DFT results

Crystal & Space group & Case & Functional & Remark & Result & experiment \\
\hline
monoclinic PtReS$_{4}$ & P2/m & under an applied pressure of 4 GPa & r2SCAN+rVV10 & - & density of states within about 0.2 eV of the Fermi level 0.489 states/eV per atom & - \\
Ni4HfSrSi4 & C2/m & under biaxial strain of +3% in the (010) plane, other dimensions fixed & PBEsol & - & density of states within about 0.2 eV of the Fermi level 0.678 states/eV per atom; mean in-plane stress, positive in tension 8.753 GPa & - \\
orthorhombic HfTaW$_{2}$Mo$_{2}$ & Imm2 & - & PBEsol & - & density of states within about 0.2 eV of the Fermi level 0.518 states/eV per atom & - \\
tetragonal SiTi & I-4m2 & - & PW91 & - & density of states within about 0.2 eV of the Fermi level 0.403 states/eV per atom & - \\
cubic HfZrPtAl & F-43m & lattice parameters set to HfZrNiAl values & r2SCAN & - & density of states within about 0.2 eV of the Fermi level 1.392 states/eV per atom; mean Fermi velocity 2.593 10⁵ m/s & - \\
W5Nb & Cmmm & - & LAK & - & density of states within about 0.2 eV of the Fermi level 0.377 states/eV per atom & - \\
cubic TiGe$_{2}$TaO$_{6}$ & Fm-3m & - & optB86b-vdW & - & density of states within about 0.2 eV of the Fermi level 0.441 states/eV per atom & - \\
hcp elemental silver & P6$_{3}$/mmc & - & SCC-DFTB (tight binding) & - & density of states within about 0.2 eV of the Fermi level 0.354 states/eV per atom; mean Fermi velocity 10.75 10⁵ m/s; energy relative to the fcc structure -1.26 meV/atom & - \\
orthorhombic CoNiGe$_{2}$ & Pmn2$_{1}$ & - & BLYP & - & density of states within about 0.2 eV of the Fermi level 0.448 states/eV per atom & - \\
cubic Ru$_{2}$NiAl & Fm-3m & under an applied pressure of 4 GPa & PBE & - & density of states within about 0.2 eV of the Fermi level 1.102 states/eV per atom; mean Fermi velocity 2.788 10⁵ m/s & - \\
orthorhombic Ni$_{3}$Zn$_{3}$Pb$_{2}$ & Pmm2 & - & LDA & - & density of states within about 0.2 eV of the Fermi level 0.572 states/eV per atom & - \\
monoclinic Pd$_{2}$GeSi & P2$_{1}$/m & strained +4.5% in shear between [001] and [100] & PBE & - & density of states within about 0.2 eV of the Fermi level 0.297 states/eV per atom & - \\
monoclinic Ta$_{3}$PtSi$_{4}$ & Pm & under biaxial strain of +2% in the (001) plane, other dimensions fixed & PBEsol & - & density of states within about 0.2 eV of the Fermi level 0.524 states/eV per atom; energy relative to the unstrained cell 15.39 meV/atom; mean in-plane stress, positive in tension 7.692 GPa & - \\
hexagonal Ru$_{5}$Co & P-6m2 & lattice parameters set to Ru$_{5}$Ir values & LDA & - & density of states within about 0.2 eV of the Fermi level 0.978 states/eV per atom; spin polarisation near the Fermi level -1.80 %; largest spin moment on one atom 1.155 μB & - \\
orthorhombic SRO (SrRuO$_{3}$) & Imma & - & PBEsol & - & density of states within about 0.2 eV of the Fermi level 0.473 states/eV per atom; spin polarisation near the Fermi level -25.63 %; largest spin moment on one atom 0.965 μB & SrRuO3 (Pnma): ordered moment = 1.4 μB (for Ru, neutron powder diffraction) \\
tetragonal Mn$_{6}$RuPtC$_{2}$ & P4/mmm & - & PBE & doubtful & density of states within about 0.2 eV of the Fermi level 0.647 states/eV per atom; spin polarisation near the Fermi level 6.06 %; largest spin moment on one atom 2.962 μB & - \\